h-boron nitride, +2% biaxial strain in the (0001) plane
functional: BLYP
remark: doubtful
hole mass (harmonic mean over directions): 0.999 m_e

Sc4InAlN6 in Cm
functional: DFT-PBEsol
energy of formation: -1.52 eV per atom

Li2HfCoP2 in P-4m2
functional: SCAN
density of states within about 0.2 eV of the Fermi level: 0.241 states/eV per atom
spin polarisation near the Fermi level: -93.90 %
largest spin moment on one atom: 1.450 μB

ordered Mg0.375Zn0.625Te in Pmm2, Pmm2 order with 54% unlike pairs
functional: PET-MAD-S 1.6 (machine-learned potential)
bulk modulus: 42 GPa

Tl2As2HfS6 in P-3
functional: HSE06@PBE
theoretical band gap: 2.48 eV

palladium monosilicide (PdSi) in Pm-3m
functional: SCAN
density of states within about 0.2 eV of the Fermi level: 0.297 states/eV per atom

Ge2BiSb3Te8, isolated sheet, +0.75% biaxial strain in its plane
functional: DFT (r2SCAN)
remark: doubtful
electron affinity: 4.27 eV

Co2P in Pnma
functional: vdW-DF-C09
remark: doubtful
density of states within about 0.4 eV of the Fermi level: 0.924 states/eV per atom

RuPdNi2Si2Ge2 in Pm
functional: DFT-PBEsol
density: 8.076 g/cm³
mean distance to the nearest neighbour: 2.355 Å
lattice constant a: 5.519 Å
lattice constant b: 3.150 Å
lattice constant c: 6.226 Å
β of the conventional cell: 90.72 °

tin nitride (Sn3N4) in P31c
functional: r²SCAN+D3(BJ)
theoretical band gap: 0.71 eV
expt.: Sn3N4 (γ, spinel, Fd-3m): band gap = 1.55 eV

Co4NiSi10 in I4/m
functional: rSCAN
density of states within about 0.4 eV of the Fermi level: 0.265 states/eV per atom

Ga2NP in R3m, -0.8% uniaxial strain along [0001]
functional: DFT (LDA)
volume: 15.3 Å³ per atom

BAlSb2 in R3m, +1% biaxial strain in the (0001) plane
functional: PBE+D3(BJ)
volume: 23.7 Å³ per atom

ordered In0.5Al0.5P0.5Sb0.5 in P3m1
functional: PET-MAD-S 1.6 (machine-learned potential)
remark: without LO-TO splitting
top optical phonon: 401 cm⁻¹

Pd3Bi2AlI2 in I-4m2
functional: PBE+D3(BJ)
energy of formation: -0.40 eV per atom

NiAgCu2 in P4/mmm
functional: DFT (LDA)
remark: doubtful
density of states within about 0.2 eV of the Fermi level: 0.533 states/eV per atom
mean Fermi velocity: 4.914 10⁵ m/s

Bh-ordered CoPt, at 4 GPa
functional: DFT-PBEsol
volume: 12.9 Å³ per atom
expt.: CoPt (P4/mmm) at ambient pressure: volume = 13.34 Å³/atom (diffraction)

rock-salt AgBr in Fm-3m
functional: DFT (LDA)
volume: 22.2 Å³ per atom
expt.: volume = 24.07 Å³/atom (diffraction)

Rh2PtNi in P3m1
functional: PET-OMat-S (machine-learned potential)
volume: 13.9 Å³ per atom

TaWMo2 in P2/m, +2% biaxial strain in the (001) plane
functional: SevenNet-l3i5 (machine-learned potential)
energy relative to the unstrained cell: 12.54 meV/atom
mean in-plane stress, positive in tension: 5.980 GPa

Ca2BiTaO6 in P4/mmm
functional: DFT (r2SCAN)
density of states within about 0.2 eV of the Fermi level: 0.112 states/eV per atom

WSSe in P-6m2
functional: hybrid DFT (HSE06)
theoretical band gap: 1.26 eV
expt.: WSSe (P3m1): optical gap = 1.9 eV (film, 1 layer, 0 K, photoluminescence)

NaLaHf2O6 in Cmmm
functional: DFT (r2SCAN)
theoretical smallest direct gap: 3.872 eV

Fe4O3F5 in Amm2, -2.25% uniaxial strain along [010], other dimensions held
functional: DFT-PBE
remark: doubtful
density of states within about 0.4 eV of the Fermi level: 0.356 states/eV per atom
spin polarisation near the Fermi level: -6.35 %